DFT-r2SCAN gives trigonal RbAg$_3$Te$_2$ [P-3m1] (-0.8% equibiaxial strain in (0001)) an average volume per atom of 36.5 Å3/atom. Experiment gives unstrained RbAg3Te2 (C2/m) a volume of 28.47 Å³/atom (diffraction). TM gives monoclinic SrO$_4$ [P2/m] an average volume per atom of 14.5 Å3/atom. DFT (LDA) gives orthorhombic ScOBr [Imma] an average volume per atom of 19.6 Å3/atom. Experimentally, ScOBr (Pmmn) has a volume of 20.36 Å³/atom (293 K, diffraction). PET-OMat-S (machine-learned potential) predicts that cubic ordered Mg$_{0.75}$Hg$_{0.25}$Te [P-43m] has an average volume per atom of 35.1 Å3/atom. DFT-r2SCAN gives orthorhombic TiHfNbC$_3$ [Imm2] an average volume per atom of 11.3 Å3/atom. AM05 predicts that cubic VCu$_3$ [Fm-3m] has an average volume per atom of 11.8 Å3/atom. DFT-HSE06 gives ScTiCu4Al2 [P4/mmm] an average volume per atom of 14.2 Å3/atom. r2SCAN+D4 gives antifluorite Mg$_2$C (-1.5% equibiaxial strain in (001)) an average volume per atom of 12.8 Å3/atom. HSEsol+SOC gives tetragonal Li$_3$ReO$_4$ [I-42m] (under an applied pressure of 10 GPa) an average volume per atom of 9.2 Å3/atom. HSE03 gives Pt2SiGe3 [P3m1] an average volume per atom of 21.5 Å3/atom. r2SCAN+SOC predicts that rhombohedral In$_2$Al$_3$P$_2$Sb$_3$ [R3m] (under an applied pressure of 0.5 GPa) has an average volume per atom of 27.6 Å3/atom. DFT-PBEsol predicts that orthorhombic TaNiB$_4$ [Cmmm] has an average volume per atom of 8.3 Å3/atom. Tersoff (force field) predicts that SiGe [Imm2] (at 1 GPa) has an average volume per atom of 22.4 Å3/atom. DFT-PBEsol predicts that delafossite CuAlO2 [R-3m] (remark: doubtful: it relaxed to a cell whose proportions differ from the given one's by over 8%) has an average volume per atom of 9.9 Å3/atom. As measured, it has a volume of 10.04 Å³/atom (diffraction). DFT-PBEsol predicts that tetragonal PtS (under an applied pressure of 9 GPa) has an average volume per atom of 17.3 Å3/atom. Experimentally, PtS (P42/mmc) at ambient pressure has a volume of 18.36 Å³/atom (diffraction). DFT-PBEsol gives monoclinic Ca$_3$WO$_6$ [C2/m] (-3% [100] uniaxial strain) an average volume per atom of 12.7 Å3/atom. Experiment gives unstrained Ca3WO6 (P21/c) a volume of 12.91 Å³/atom (diffraction). MACE-MPA-0 (machine-learned potential) predicts that tetragonal Sc$_2$N [I4$_1$/amd] has an average volume per atom of 15.8 Å3/atom. DFT-r2SCAN gives Ruddlesden-Popper Ba2ZrO4 [I4/mmm] (at 12 GPa) an average volume per atom of 15.6 Å3/atom. As measured, Ba2ZrO4 (I4/mmm) at ambient pressure has a volume of 17.16 Å³/atom (diffraction). OFR2 predicts that rutile SnO2 [P42/mnm] (-0.75% biaxial strain in the (100) plane) has an average volume per atom of 12.1 Å3/atom. Experimentally, unstrained SnO2 (P42/mnm) has a volume of 11.91 Å³/atom (diffraction). PET-OMat-S+D3(BJ) (machine-learned potential) gives tetragonal LiBSe$_2$ [I-42d] an average volume per atom of 17.2 Å3/atom. rVV10 predicts that InAl3TeSe3 [Cm] has an average volume per atom of 28.5 Å3/atom. DFT-PBEsol predicts that tetragonal MgCd$_2$HgSe$_4$ [I-42m] has an average volume per atom of 27.8 Å3/atom. HISS gives FeCo3Pt2 [P2/m] (remark: doubtful: it relaxed to a cell whose proportions differ from the given one's by over 8%) an average volume per atom of 13.8 Å3/atom. SevenNet-0 (machine-learned potential) predicts that hexagonal ordered Ba$_{0.75}$Ca$_{0.25}$ [P-6m2] has an average volume per atom of 59.0 Å3/atom. OFR2 gives LiMgAu2 [Cmmm] an average volume per atom of 15.7 Å3/atom. OFR2 gives tetragonal Mg$_2$Zn$_2$SeTe$_3$ [P-4m2] an average volume per atom of 28.7 Å3/atom. MACE-MPA-0 (machine-learned potential) predicts that orthorhombic Ba$_2$ScO$_3$ [Immm] (+1.5% [001] uniaxial strain) has an average volume per atom of 19.6 Å3/atom. PET-OMat-S (machine-learned potential) gives orthorhombic VAu$_2$ [Immm] (remark: not the ground state; doubtful: it relaxed to a cell whose proportions differ from the given one's by over 8%) an average volume per atom of 16.8 Å3/atom. In the lab, VAu2 (Cmcm) shows a volume of 15.93 Å³/atom (diffraction). MACE-MPA-0+D3(BJ) (machine-learned potential) predicts that Cu2SnS3 [Cc] (+1% uniaxial strain along [001]) has an average volume per atom of 19.5 Å3/atom. Measurements on unstrained Cu2SnS3 (Cc) find a volume of 20.11 Å³/atom (diffraction). DFT-r2SCAN gives SbGaN2 [R3m] (remark: doubtful: it relaxed to a cell whose proportions differ from the given one's by over 8%) an average volume per atom of 15.8 Å3/atom. SG4 gives Nb2WPt [Immm] an average volume per atom of 16.5 Å3/atom. optB88-vdW gives trigonal Pd$_2$AuSbSn [P3m1] an average volume per atom of 20.5 Å3/atom.